DFT results

When FeCo4Sn [#12] is calculated with DFT (PBEsol), the theoretical density is 9.544 g/cm³, the mean nearest-neighbor separation is 2.457 angstrom, the unit cell dimension a is 8.066 angstrom, the b is 3.530 angstrom, the cell parameter along the c axis is 5.282 angstrom and the conventional unit-cell parameter β is 108.4 degrees.
We ran DFT (r2SCAN) on Ti3GaC [#221] (-1.5% biaxial strain parallel to (001)) and found that its theoretical density is 5.376 g/cm³, its mean nearest-neighbor separation is 2.220 angstrom, its shortest bond length from Ti to its first coordination sphere is 2.042 angstrom, its longest Ti–X distance (X = first-shell neighbor) is 2.087 angstrom and its relative change in the (001) interplanar spacing is 0.654 %.
When V4Ta5 [#139] is calculated with DFT (r2SCAN), the theoretical density is 12.76 g/cm³, the mean nearest-neighbor separation is 2.691 angstrom, the unit cell dimension a is 9.548 angstrom, the cell parameter along the c axis is 3.166 angstrom and the avg. 1NN shell distance (Ta site) is 2.934 angstrom.
We ran HSE06+D3 on BaAu2F12 [P-4m2] and found that its theoretical density is 4.726 g/cm³, its mean nearest-neighbor separation is 1.961 angstrom, its unit cell dimension a is 6.295 angstrom, its cell parameter along the c axis is 6.731 angstrom and its average Ba-site bond length (8 nearest neighbors) is 2.800 angstrom.
When ReAgF6 [#148] is calculated with DFT (r2SCAN), the theoretical density is 5.730 g/cm³ and the mean nearest-neighbor separation is 1.972 angstrom.
We ran DFT (r2SCAN) on MnSnGe [#107] (remark: doubtful) and found that its theoretical density is 7.100 g/cm³.
We ran DFT (r2SCAN) on Ag2HfSSe2 [#12] and found that its theoretical density is 6.943 g/cm³, its mean nearest-neighbor separation is 2.541 angstrom, its unit cell dimension a is 19.73 angstrom, its b is 3.867 angstrom, its cell parameter along the c axis is 7.328 angstrom and its conventional unit-cell parameter β is 90.57 degrees.
We ran DFT (r2SCAN) on orthorhombic ZnSiN2 [Pna21] and found that its theoretical density is 4.901 g/cm³, its mean nearest-neighbor separation is 1.813 angstrom, its unit cell dimension a is 5.238 angstrom, its b is 6.256 angstrom, its cell parameter along the c axis is 5.025 angstrom and its average Si-site bond length (4 nearest neighbors) is 1.745 angstrom. In the lab, it shows a = 5.246, b = 6.28, c = 5.022 Å (powder XRD, on the paper's own axes).
When ZrPt5Co2 [#139] (spins antiparallel between neighbouring (110) planes) is calculated with DFT (PBEsol), the theoretical density is 16.95 g/cm³ and the mean nearest-neighbor separation is 2.638 angstrom.
When anatase TiO2 [I41/amd] is calculated with DFT (r2SCAN), the theoretical density is 3.858 g/cm³, the mean nearest-neighbor separation is 1.937 angstrom, the unit cell dimension a is 3.786 angstrom, the cell parameter along the c axis is 9.591 angstrom and the shortest Ti–X distance (X any atom) is 1.937 angstrom. In the lab, TiO2 (I41/amd) shows a density of 3.84 g/cm³ (anatase, theoretical density) and a = 3.79, c = 9.51 Å (anatase).
When Mg2Hg2SSe3 [P3m1] is calculated with hybrid DFT (HSE06), the theoretical density is 5.525 g/cm³, the mean nearest-neighbor separation is 2.566 angstrom, the unit cell dimension a is 4.256 angstrom, the cell parameter along the c axis is 13.77 angstrom and the average Hg-site bond length (4 nearest neighbors) is 2.631 angstrom.
We ran DFT (r2SCAN) on RePd5Pb [#123] and found that its theoretical density is 12.71 g/cm³, its mean nearest-neighbor separation is 2.747 angstrom, its cell parameter along the c axis is 8.033 angstrom and its average Pb-site bond length (8 nearest neighbors) is 2.858 angstrom.
We ran hybrid DFT (HSE06) on Pb2Zn6Se4Te3S [#42] and found that its theoretical density is 5.655 g/cm³, its mean nearest-neighbor separation is 2.549 angstrom, its unit cell dimension a is 8.386 angstrom, its b is 8.478 angstrom, its cell parameter along the c axis is 25.40 angstrom and its average Zn-site bond length (4 nearest neighbors) is 2.553 angstrom.
We ran DFT (r2SCAN) on V4Fe4Zn3Cu [#107] (remark: doubtful) and found that its theoretical density is 7.605 g/cm³, its mean nearest-neighbor separation is 2.471 angstrom, its unit cell dimension a is 4.169 angstrom, its cell parameter along the c axis is 17.25 angstrom and its average Fe-site bond length (14 nearest neighbors) is 2.691 angstrom.
When Ba2HfGeO6 [#123] is calculated with hybrid DFT (HSE06), the theoretical density is 7.915 g/cm³, the mean nearest-neighbor separation is 2.133 angstrom, the unit cell dimension a is 5.634 angstrom, the cell parameter along the c axis is 4.110 angstrom and the average Hf-site bond length (6 nearest neighbors) is 2.070 angstrom.
When CoCu5 [#12] is calculated with DFT (PBEsol), the theoretical density is 9.322 g/cm³, the mean nearest-neighbor separation is 2.498 angstrom, the unit cell dimension a is 4.327 angstrom, the b is 7.554 angstrom, the cell parameter along the c axis is 4.325 angstrom and the conventional unit-cell parameter β is 108.3 degrees.
We ran r2SCAN+D3(BJ) on ZrS2 [#187] and found that its theoretical density is 3.703 g/cm³, its mean nearest-neighbor separation is 2.582 angstrom, its unit cell dimension a is 3.560 angstrom, its cell parameter along the c axis is 19.04 angstrom and its average Zr-site bond length (6 nearest neighbors) is 2.582 angstrom. In the lab, ZrS2 (hexagonal, P-3m1) shows a density of 3.87 g/cm³.
We ran hybrid DFT (HSE06) on CsNbCl6 [#216] and found that its theoretical density is 2.445 g/cm³, its mean nearest-neighbor separation is 2.532 angstrom, its unit cell dimension a is 10.60 angstrom and its average Nb-site bond length (6 nearest neighbors) is 2.356 angstrom.
We ran DFT (PBEsol) on Mg2ScPd9 [#166] and found that its theoretical density is 8.769 g/cm³, its mean nearest-neighbor separation is 2.677 angstrom, its unit cell dimension a is 5.141 angstrom, its cell parameter along the c axis is 26.09 angstrom and its avg. 1NN shell distance (Pd site) is 2.620 angstrom.
We ran DFT (PBEsol) on Ti10Mn8FeCo [I4/mmm] and found that its theoretical density is 6.787 g/cm³, its mean nearest-neighbor separation is 2.535 angstrom, its unit cell dimension a is 4.150 angstrom, its cell parameter along the c axis is 29.35 angstrom and its average Co-site bond length (8 nearest neighbors) is 2.552 angstrom.
We ran DFT (PBEsol) on KNdO2 [#166] and found that its theoretical density is 5.292 g/cm³, its mean nearest-neighbor separation is 2.474 angstrom, its unit cell dimension a is 3.557 angstrom, its cell parameter along the c axis is 18.50 angstrom and its average K-site bond length (6 nearest neighbors) is 2.806 angstrom. Experimentally, it has a density of 5.15 g/cm³ (α-NaFeO2 type, powder, directly measured, not X-ray density) and a = 3.59, c = 18.65 Å (α-NaFeO2 type, X-ray powder diffraction).
When WSTe [Aem2] is calculated with r2SCAN+rVV10, the theoretical density is 8.698 g/cm³, the mean nearest-neighbor separation is 2.524 angstrom, the unit cell dimension a is 13.62 angstrom, the b is 3.339 angstrom, the cell parameter along the c axis is 5.767 angstrom and the average W-site bond length (3 nearest neighbors) is 2.406 angstrom.
We ran DFT (PBEsol) on Bi [#62] (P21/m before relaxation) and found that its theoretical density is 10.46 g/cm³, its mean nearest-neighbor separation is 3.213 angstrom, its unit cell dimension a is 6.371 angstrom, its b is 4.598 angstrom, its cell parameter along the c axis is 4.531 angstrom and its shortest Bi–X distance (X any atom) is 3.213 angstrom. Experimentally, Bi (R-3m) has a density of 9.78 g/cm³ (printed as specific gravity).
We ran DFT (PBEsol) on Ba3Ce4O9 [R3] and found that its theoretical density is 6.394 g/cm³, its mean nearest-neighbor separation is 2.358 angstrom, its unit cell dimension a is 6.214 angstrom, its cell parameter along the c axis is 26.01 angstrom and its avg. 1NN shell distance (Ce site) is 2.324 angstrom.
We ran DFT (r2SCAN) on PtCd15 [#187] and found that its theoretical density is 9.531 g/cm³, its mean nearest-neighbor separation is 2.983 angstrom, its unit cell dimension a is 6.179 angstrom, its cell parameter along the c axis is 9.912 angstrom and its average Cd-site bond length (12 nearest neighbors) is 3.077 angstrom.
We ran DFT (PBEsol) on B2 NiMn [Pm-3m] (+1% biaxial strain in the (001) plane) and found that its theoretical density is 7.978 g/cm³, its mean nearest-neighbor separation is 2.486 angstrom, its shortest bond length from Ni to its first coordination sphere is 2.486 angstrom, its longest Ni–X distance (X = first-shell neighbor) is 2.486 angstrom and its relative change in the (001) interplanar spacing is -1.865 %.
When Pd4In3Sn3 [#2] is calculated with DFT (r2SCAN), the theoretical density is 9.127 g/cm³, the mean nearest-neighbor separation is 2.748 angstrom, the unit cell dimension a is 5.622 angstrom, the b is 7.970 angstrom and the cell parameter along the c axis is 9.145 angstrom.
When MnRhNi6 [Fmmm] is calculated with DFT (PBEsol), the theoretical density is 9.537 g/cm³, the mean nearest-neighbor separation is 2.455 angstrom, the unit cell dimension a is 4.996 angstrom, the b is 7.081 angstrom, the cell parameter along the c axis is 10.04 angstrom and the average Mn-site bond length (12 nearest neighbors) is 2.520 angstrom.
When ErZrCo2 [#225] (-3% biaxial strain parallel to (110)) is calculated with DFT (PBEsol), the theoretical density is 9.956 g/cm³, the mean nearest-neighbor separation is 2.673 angstrom, the shortest bond length from Co to its first coordination sphere is 2.669 angstrom, the longest Co–X distance (X = first-shell neighbor) is 2.798 angstrom and the relative change in the (110) interplanar spacing is 2.951 %.
When Cs2RbInF6 [Fm-3m] is calculated with hybrid DFT (HSE06), the theoretical density is 4.431 g/cm³, the mean nearest-neighbor separation is 2.404 angstrom, the unit cell dimension a is 9.545 angstrom and the average In-site bond length (6 nearest neighbors) is 2.081 angstrom.
We ran DFT (PBEsol) on YB2C [#51] and found that its theoretical density is 4.664 g/cm³, its mean nearest-neighbor separation is 1.731 angstrom, its unit cell dimension a is 6.067 angstrom, its b is 3.492 angstrom, its cell parameter along the c axis is 4.119 angstrom and its average Y-site bond length (16 nearest neighbors) is 2.740 angstrom.
When AlBiTe [Pnma] is calculated with DFT (PBEsol), the theoretical density is 6.612 g/cm³, the mean nearest-neighbor separation is 2.706 angstrom, the unit cell dimension a is 16.69 angstrom, the b is 4.281 angstrom, the cell parameter along the c axis is 5.111 angstrom and the average Al-site bond length (4 nearest neighbors) is 2.717 angstrom.